With r²SCAN, we obtain for the (111) surface of La3AlTe6 (Cmc21) a surface energy σ of 0.45 J/m^2. Calculations on the (211) surface of Pd6Ag2S (Fm-3m) with r²SCAN yield a surface energy σ of 1.37 J/m^2. Calculations on KCaAsO4 (R-3) with HSE06 yield a theoretical smallest valence-to-conduction band separation at the same k-point of 5.88 eV. Calculations on KSr2ScSi2O8 (P-3m1, trigonal) with r²SCAN yield a G of 60 GPa and a Young modulus of 150 GPa. Calculations on interstitial H in MnFe14Si (Cmmm) with r²SCAN yield an interstitial hydrogen binding energy of -0.03 eV, a ΔV_rel(H_i) of 2.2 Å³, a net cell magnetic moment change ΔM for one added H atom of -0.18 μB and a decrease in total magnetic moment on adding one H atom of 0.18 μB. With r2SCAN+rVV10, we obtain for MnIrO4 (Cmmm) a ΔHf of -1.50 eV/atom. With RPA, on RPBE's structures, we obtain for the (01-11) surface of anti-CdI2-type Ti2O (P-3m1) an E_ads^RPA(OH) of -2.27 eV. With r²SCAN, we obtain for D019 WCo3 a bulk elastic modulus of 254 GPa. Calculations on NdFe2Ge2 (I4/mmm, tetragonal) with r²SCAN (remark: 4f moments left out) yield a net magnetic moment μ of 1.07 Bohr magnetons per atom. Experimentally, it has a saturation moment per atom of 0.64 μB (in a saturating field, along c, 2 K, SQUID magnetisation at 55 kOe). With r²SCAN, we obtain for MgTi2Al3 (Cmmm, orthorhombic) a mean atomic volume of 16.5 A^3/atom. Calculations on V5GaC2 (103) (Immm, orthorhombic) with r²SCAN yield a surface energy σ of 2.58 J/m^2. Calculations on Hf5Tl2C3 (R-3m, rhombohedral) with r²SCAN yield a bulk elastic modulus of 150 GPa. Calculations on Ca2LaZn (I4/mmm, tetragonal) with r2SCAN+rVV10 yield a bulk elastic modulus of 28 GPa. With r²SCAN, we obtain for YFeAl5 (P4/mmm, tetragonal) a ρ_calc of 3.79 g/cm³, an energy above the convex hull of competing phases of 37 meV/atom, an energy of cohesion of 4.17 eV/atom and a N(EF) of 0.28 per eV per atom. With r2SCAN+rVV10, we obtain for ZnSnBi2 (102) (I-42d, tetragonal) a workfunction of 4.29 eV. Calculations on β-silver vanadium trioxide (Cm, monoclinic) (start: HSE06) with G0W0@HSE06 yield a smallest direct quasiparticle gap from G0W0 on top of HSE06 of 3.05 eV and a G0W0 offset of the lowest direct gap above the band gap (HSE06 starting point) of 0.02 eV.